First-principles data

r2SCAN meta-GGA gives ordered Hf0.5Ti0.5ZrO (Pm) (Pm ordering, 46% unlike pairs) a V/N of 14.9 Å^3/atom. SevenNet-l3i5 (machine-learned potential) gives Mn5Fe2Co3 (P4/mmm) (remark: doubtful: it relaxed to a cell whose proportions differ from the given one's by over 8%) a V/N of 10.5 Å^3/atom. DFT (PBEsol) predicts that V3WGe8 (Immm) has a V/N of 14.5 Å^3/atom. r2SCAN+D3(BJ) gives Ca3YPt4 (I4/mmm) (-0.75% uniaxial strain along [001]) a V/N of 20.4 Å^3/atom. PET-OMat-S (machine-learned potential) predicts that Co2Pd2Fe3 (I4mm) (remark: doubtful: it relaxed to a cell whose proportions differ from the given one's by over 8%) has a V/N of 12.8 Å^3/atom. DFT (PBEsol) predicts that MgIn2GaSn2 (Ibam) has a V/N of 24.7 Å^3/atom. r2SCAN+SOC predicts that AlMo (C2/m) has a V/N of 15.2 Å^3/atom. r2SCAN meta-GGA gives Li5AgCu (Imm2) a V/N of 15.8 Å^3/atom. r2SCAN+D3(BJ) gives B-type Sc2O3 (C2/m) (at 1.5 GPa) a V/N of 10.9 Å^3/atom. As measured, Sc2O3 (Ia-3) at ambient pressure has a volume of 11.92 Å³/atom (diffraction). HSE06 hybrid DFT gives Ti2GaN (P63/mmc) (+0.8% uniaxial strain along [1-100]) a V/N of 12.8 Å^3/atom. DFT (PBEsol) predicts that Ir2Rh3Ag (P3m1) (ε_[0001] = -1.5%, uniaxial) has a V/N of 14.1 Å^3/atom. DFT (PBEsol) predicts that Rb2SnSeTe (P21/m) has a V/N of 41.3 Å^3/atom. DFT-LDA predicts that Mg3HgAu2 (P4/mmm) has a V/N of 17.3 Å^3/atom. rVV10 gives C12H36Br2P4Tc (I-42m) (pressurized to 3 GPa) a V/N of 8.4 Å^3/atom. optB88-vdW gives SnPt3S8 (C2/m) a V/N of 20.2 Å^3/atom. TM gives Mo2ZnC (R-3m) a V/N of 13.1 Å^3/atom. vdW-DF3-opt1 gives Co4CuSe8 (F-43m) (ε_[001] = +2.4%, uniaxial) a V/N of 18.2 Å^3/atom. DFT (PBEsol) gives KCaNb2O6 (Cmmm) a V/N of 12.5 Å^3/atom. SevenNet-0 (machine-learned potential) gives Ga6P2NSb3 (P3m1) a V/N of 23.6 Å^3/atom. MACE-MPA-0+D3(BJ) (machine-learned potential) gives C6H8N10O10 (P-1) (remark: doubtful: it relaxed to a cell whose proportions differ from the given one's by over 8%) a V/N of 10.8 Å^3/atom. In experiments on it, the volume is 10.11 Å³/atom (173 K, diffraction). r2SCAN+D3(BJ) gives VSn2Se6 (C2/m) (ε_[010] = +3%, uniaxial) a V/N of 24.4 Å^3/atom. PET-OMat-S (machine-learned potential) predicts that Pt2NiCu9 (Cmmm) (under biaxial strain of +3% in the (001) plane) has a V/N of 12.6 Å^3/atom. DFT (PBEsol) gives ordered Si1.5Ge0.5C (Cmc21) (ε_[100] = +1%, uniaxial) a V/N of 13.3 Å^3/atom. r2SCAN+D3(BJ) gives germanium phosphide (GeP) (Cmc21) a V/N of 21.7 Å^3/atom. Experiment gives GeP (C2/m) a volume of 20.75 Å³/atom (90 K, diffraction).